Simulation summary

PET-MAD-S 1.6 (machine-learned potential) gives AlAs a volume of 22.9 Å³/atom. Experiment gives AlAs (F-43m) a volume of 22.67 Å³/atom (diffraction).